At the MACE-MPA-0 (machine-learned potential) level, Au2CuIn3Sn6 (space group Cm) shows a lowest ω_opt(Γ) (< 0 if imaginary) of 15.15 cm^-1. According to GW (G0W0@PBE), cuprite (Cu2O) (P = 4 GPa) has a theoretical energy gap of 1.2 eV. Experiment gives Cu2O (Pn-3m) at ambient pressure a band gap of 2.17 eV (0 K, direct). At the r2SCAN level, BaZnF4 (space group Cmc21) (-0.5% uniaxial strain along [100]) shows a volume of 15 Å³/atom. In experiments on unstrained BaZnF4 (Cmc21), the volume is 14.85 Å³/atom (295 K, diffraction). At the GFN1-xTB (tight binding) level, CSi (space group P3m1) (P = 0.5 GPa) (remark: doubtful: it relaxed to a cell whose proportions differ from the given one's by over 8%) shows a volume of 12 Å³/atom. Experiment gives CSi (51-layer polytype, R3m) at ambient pressure a volume of 10.34 Å³/atom (diffraction). At the PBE level, GdO3Sc (space group Pnma) ((001) plane strained biaxially by -0.5%) shows a volume of 13 Å³/atom. Measurements on unstrained GdO3Sc (Pnma) find a volume of 12.47 Å³/atom (diffraction). At the GFN1-xTB (tight binding) level, GeSi7 (space group Pmm2) shows a polycrystalline shear wave velocity of 4.232 km s⁻¹ and an elastic-constant Debye temperature T_D of 498.3 K. According to PET-OMAD-S+D3(BJ) (machine-learned potential), In5Sb4Bi (space group R3m) has a volume of 34 Å³/atom. At the MACE-MPA-0 (machine-learned potential) level, GeSi (space group R-3m) (remark: without LO-TO splitting) shows a maximum zone-center phonon frequency (no LO-TO splitting) of 406 cm^-1. In experiments on Si0.5Ge0.5 (diamond-type random alloy, Fd-3m), the highest zone-centre phonon is 490 cm⁻¹ (film, 300 K, Raman scattering). According to SCAN, alpha-Ti (space group P63/mmc) has a volume of 17 Å³/atom. Experimentally, Ti (P63/mmc) has a volume of 17.64 Å³/atom (diffraction). At the PBE level, C3GeSi4 (space group Cm) (under uniaxial strain of -1.5% in the [010] direction) shows a DOS within ~0.2 eV of E_F of 0.150 states/eV per atom and a uniaxial normal stress (compression negative) of -4.547 GPa. At the PBE0@PBE level, gamma-AsLi3O4 (space group Pnma) shows a theoretical lowest direct bandgap of 6.825 eV. According to rigid-ion Morse (force field), ideal β-cristobalite GeO2 has a G_H of 33.35 GPa, a Young's modulus (Voigt–Reuss–Hill average) of 91.37 GPa, an elastic stiffness c11 of 140.1 GPa, an elastic stiffness c12 of 105.3 GPa and an elastic stiffness c44 of 51.42 GPa. Experimentally, GeO2 (amorphous) has a Young's modulus of 43 GPa. Experimentally, GeO2 (rutile structure, P42/mnm) has a shear modulus of 150.8 GPa (298 K, isotropic average). At the HSE06@PBE level, SiGe5N8 (space group Pm) shows a theoretical energy gap of 4.0 eV. At the PET-OMat-S (machine-learned potential) level, AlAsInSb (space group Pmm2) shows a heat of formation of 0.1 eV per atom. According to LDA, O4SiSn (space group P2) has an effective mass of electrons of 0.48 mₑ. At the r2SCAN level, CsHg4As3 (space group P4/mmm) shows an a-axis length of 4.724 Å, a volumetric mass density of 8.449 g/cm³ and a mean nearest-neighbour (NN) spacing of 2.910 Å. According to PBEsol, a freestanding sheet of GaIn5Se4Te2 (-1.5% in-plane biaxial strain) has a mean nearest-neighbour (NN) spacing of 2.629 Å, a distance between the outermost atomic planes of 5.630 Å, a minimum distance from Ga to its nearest neighbors of 2.475 Å and a maximum distance from Ga to its first-shell neighbors of 2.603 Å. According to PBEsol, a sheet of AlPS4 has a CBM depth below vacuum of 4.2 eV. At the PBEsol level, AlO6Pb2Ta (space group P4/mmm) shows a theoretical lowest direct bandgap of 1.525 eV. According to LAK, COTl2 (space group P3m1) has a DOS within ~0.2 eV of E_F of 0.197 states/eV per atom and an average electron speed at the Fermi level of 4.547 10⁵ m/s. At the mBJ level, CdZn2S3 (space group P3m1) shows a theoretical energy gap of 3.0 eV. At the LDA level, MgNa2Zn (space group P63/mmc) (remark: without LO-TO splitting) shows a maximum zone-center phonon frequency (no LO-TO splitting) of 212 cm^-1. At the PBEsol level, In2Ga3P2As3 (space group Imm2) shows an a-axis length of 4.043 Å, a cell length b of 4.064 Å, a cell length c of 28.85 Å, a volumetric mass density of 5.084 g/cm³, a mean nearest-neighbour (NN) spacing of 2.449 Å and a minimum distance from Ga to its nearest neighbors of 2.397 Å. At the SevenNet-0 (machine-learned potential) level, Fe3O6Te (space group R3) (under uniaxial strain of +1.5% in the [0001] direction) shows a volume of 12 Å³/atom. According to PBE+U, BaCo2O7Sb2 (space group C2) has a heat of formation of -1.8 eV per atom. According to LDA, AlO3Sb (space group P4mm) (P = 0.5 GPa) has an effective mass of electrons of 0.32 mₑ. At the EAM (force field) level, Al4CoNi2Pt (space group I4/mmm) (remark: without LO-TO splitting) shows a maximum zone-center phonon frequency (no LO-TO splitting) of 340 cm^-1. According to HSE06@PBE, AsBaCdF (space group P4/nmm) has a theoretical lowest direct bandgap of 1.650 eV. At the MACE-MPA-0 (machine-learned potential) level, AlGaInN3 (space group Cc) shows a longitudinal acoustic velocity (polycrystalline average) of 7.031 km s⁻¹, a polycrystalline shear wave velocity of 3.922 km s⁻¹ and an elastic-constant Debye temperature T_D of 559.9 K. At the PBEsol level, Sc2CaHfO6 (space group R3) shows a hole effective mass (harmonic mean over directions) of 2.159 mₑ. According to PBE, CoErGa5 (space group P4/mmm) has a heat of formation of -0.5 eV per atom. At the PET-OMAD-S (machine-learned potential) level, Au3BiCu3Sn5 (space group P3m1) ((0001) plane strained biaxially by +1.6%) shows a volume of 21 Å³/atom.